Computed values

SnPtS2Se2 (Pm), uniaxial [010] strain of -1.2%; DFT (LDA); calculated energy band gap: 0.00 eV
ordered GeSe0.4Te0.6 (R-3m), at 1.5 GPa; DFT (PBEsol); calculated energy band gap: 0.00 eV
K2AuGaH6 (Fm-3m), at 3 GPa; rSCAN; calculated energy band gap: 0.00 eV
CuTaS3 (Pnma), under biaxial strain of -2% in the (001) plane; r²SCAN0 (remark: doubtful: the step to a band edge, which was taken from another method's bands, may not hold here); calculated energy band gap: 1.82 eV; vs experimental value: CuTaS3 (Pnma): optical gap 1.0 eV (roughly, at an unstated temperature, by diffuse reflectance, on a powder)